First-principles data

formula & symmetry & system & measured & functional & result \\
\hline
SnSSe & - & freestanding sheet, biaxial in-plane strain ε = +4.8% & - & HSE06@PBE & theoretical band gap 1.90 eV \\
LaNi2Si3 & P6/mmm & +0.8% biaxial strain in the (0001) plane & - & PBEsol & D(E) averaged from about 0.2 eV below to about 0.2 eV above E$_{F}$ 0.470 states/eV per atom; strain energy 1.357 meV atom⁻¹; mean in-plane stress σ$_{∥}$ (positive = tensile) 1.919 GPa \\
GeHf$_{2}$O$_{6}$ & C222 & ε$_{biax}$ = +1% in the (100) plane & - & PBE & strain energy 1.039 meV atom⁻¹; mean in-plane stress σ$_{∥}$ (positive = tensile) 0.818 GPa \\
SiGe & Imm2 & - & - & PBEsol & volume 21.3 A^3/atom \\
C36 Co$_{2}$Ti & P6$_{3}$/mmc & - & Co2Ti (Fd-3m): volume = 12.55 Å³/atom (diffraction) & MACE-MPA-0 (machine-learned potential) & volume 12.5 A^3/atom \\
AgRbCl$_{2}$ & P4/mmm & - & - & PET-OMat-S (machine-learned potential) & lowest optical phonon frequency at Γ (imaginary shown as negative) -97.23 cm-1 \\
PdPt$_{3}$GeSi$_{3}$ & Pm & ε$_{biax}$ = +3% in the (010) plane & - & PBEsol & volume 15.4 A^3/atom \\
B2 RuNb & Pm$\bar{3}$m & - & - & PBEsol & enthalpy of formation -0.15 eV per atom \\